First-principles data

BaSrTi2O6 (R3m)
functional: PBEsol
calculated smallest direct gap: 2.066 eV
expt.: BaSrTi2O6 (alloy, Pm-3m): smallest direct gap 3.96 eV (film, optical transmittance)

tetragonal InYAl2N4 (P-42m)
functional: SevenNet-0 (machine-learned potential)
formation energy: -0.94 eV/atom

HfNbO4 (Pc)
functional: MACE-MPA-0 (machine-learned potential)
volume: 11.0 Å³/atom

Ca2FeO3Cl, sheet, -1% biaxial strain in its plane
functional: PW91
work function: 4.70 eV